DFT results

| Crystal | Symmetry | System | Theory | Result | experimental value |
|---|---|---|---|---|---|
| rhombohedral CdPb<sub>3</sub>S<sub>2</sub>Se<sub>2</sub> | R3m | -4.5% uniaxial strain along [11-20], other dimensions held | r2SCANh+SOC | theoretical smallest direct gap 0.798 eV; energy relative to the unstrained cell 14.48 meV/atom; uniaxial stress, positive in tension -4.230 GPa | - |
| monoclinic CuK<sub>5</sub>O<sub>4</sub> | C2/m | - | evGW@r2SCAN | theoretical smallest direct gap 3.274 eV | - |
| monoclinic GaN<sub>6</sub>Sc<sub>5</sub> | P2/m | - | DFT (PBEsol) | theoretical smallest direct gap 0.220 eV | - |
| Zr2CN4 | P-3m1 | - | QSGW | theoretical smallest direct gap 3.818 eV | - |
| tetragonal ordered GaP<sub>0.2</sub>As<sub>0.8</sub> | I-4m2 | -0.8% biaxial strain in the (001) plane | DD-RSH-CAM | theoretical smallest direct gap 1.657 eV | unstrained GaP0.2As0.8 (alloy, F-43m): band gap = 1.65 eV (300 K, direct, electroreflectance) |
| rhombohedral AuS<sub>2</sub>Sc | R3m | - | WC | theoretical smallest direct gap 1.224 eV | - |
| orthorhombic CaMg<sub>2</sub>Te<sub>3</sub> | Immm | - | HSEsol | theoretical smallest direct gap 2.377 eV | - |
| tetragonal ordered Cs<sub>0.5</sub>Rb<sub>0.5</sub>CaBi | P4mm | - | RS-DDH | theoretical smallest direct gap 1.726 eV | - |
| rhombohedral MgO<sub>3</sub>Zr | R-3c | - | GW (G₀W₀@HSE06) | theoretical smallest direct gap 6.303 eV | - |
| rhombohedral Bi<sub>2</sub>Se<sub>3</sub> | R-3c | on the lattice of Bi2S3 | HSE06 hybrid DFT | theoretical smallest direct gap 1.249 eV | unstrained Bi2Se3 (rhombohedral, R-3m): band gap = 0.3 eV (single crystal) |
| tetragonal Al<sub>2</sub>BInN<sub>4</sub> | P-42m | at 2.5 GPa | HLE17 | theoretical smallest direct gap 2.522 eV | - |
| rhombohedral Al<sub>5</sub>Ga<sub>2</sub>P<sub>7</sub> | R3m | - | DD-RSH-CAM+SOC | theoretical smallest direct gap 3.017 eV | - |
| tetragonal BrIK<sub>4</sub>O | I4mm | - | DD-r2SCANH | theoretical smallest direct gap 3.993 eV | - |
| CdSrICl3 | R3m | - | HSE06 hybrid DFT | theoretical smallest direct gap 2.797 eV | - |
| trigonal MgSSe<sub>2</sub>Zn<sub>2</sub> | P3m1 | - | r2SCAN meta-GGA | theoretical smallest direct gap 1.024 eV | - |
| CsCl2 | C2/m | on the lattice of CsBr2 | r2SCAN+D3(BJ)-ATM+SOC | theoretical smallest direct gap 2.855 eV | - |
| delafossite CuO<sub>2</sub>Y | R-3m | +1% biaxial strain in the (11-20) plane | HSE06 hybrid DFT | theoretical smallest direct gap 4.050 eV; energy relative to the unstrained cell 2.494 meV/atom; mean in-plane stress, positive in tension 2.594 GPa | - |
| monoclinic AlKTe<sub>2</sub> | C2 | - | WC | theoretical smallest direct gap 2.348 eV | - |
| tetragonal ordered Sn<sub>0.25</sub>Si<sub>0.75</sub> | P-4m2 | - | HSE06 hybrid DFT | theoretical smallest direct gap 1.064 eV | - |
| ZnGeN2 | I-42d | +0.5% biaxial strain in the (001) plane | WC | theoretical smallest direct gap 1.570 eV | unstrained ZnGeN2 (orthorhombic, Pna21): band gap = 3.3 eV |
| trigonal ordered Mg<sub>0.25</sub>Hg<sub>0.5</sub>Zn<sub>0.25</sub>Te | P3m1 | - | r2SCAN0 | theoretical smallest direct gap 1.753 eV | - |
| ZnO2 | Pa-3 | - | HSE06 hybrid DFT | theoretical smallest direct gap 4.533 eV | - |
| pyrite-type O<sub>2</sub>Si | Pa-3 | - | DFT-LDA | theoretical smallest direct gap 4.805 eV | O2Si (P42/mnm): optical gap = 8.75 eV (single crystal, 290 K, optical absorption threshold) |
| orthorhombic BeHg<sub>2</sub>Se<sub>2</sub>Te | Imm2 | - | HSE06 hybrid DFT | theoretical smallest direct gap 0.856 eV; hole mass (harmonic mean over directions) 0.165 m_e | - |
| K2HgSiSe4 | I-42m | - | HSE06 hybrid DFT | theoretical smallest direct gap 2.916 eV | - |
| cubic AsCoZr | F-43m | +2.4% biaxial strain in the (001) plane, other dimensions held | HSE06 hybrid DFT | theoretical smallest direct gap 2.414 eV; energy relative to the unstrained cell 21.61 meV/atom; mean in-plane stress, positive in tension 8.754 GPa | - |
| trigonal ordered Cs<sub>0.5</sub>Rb<sub>0.5</sub>AgTe | P-3m1 | on the lattice of CsKAg2Te2 | DFT-LDA | theoretical smallest direct gap 0.351 eV | - |
| cristobalite-type NOP | I2<sub>1</sub>2<sub>1</sub>2<sub>1</sub> | -0.8% uniaxial strain along [100] | r2SCAN+D4 | theoretical smallest direct gap 6.295 eV | - |
| monoclinic CdKRbSe<sub>4</sub>Zn<sub>2</sub> | Cm | - | DD-RSH-CAM+SOC | theoretical smallest direct gap 2.849 eV | - |
| rhombohedral Br<sub>2</sub>Pb<sub>2</sub>S | R-3m | - | HISS | theoretical smallest direct gap 2.299 eV | - |
| rhombohedral ordered Ga<sub>0.5</sub>In<sub>0.5</sub>S | R3m | - | TPSSh | theoretical smallest direct gap 1.726 eV | - |
| monoclinic BiLaNa<sub>2</sub>Te<sub>4</sub> | P2/m | - | HSE06 hybrid DFT | theoretical smallest direct gap 2.034 eV | - |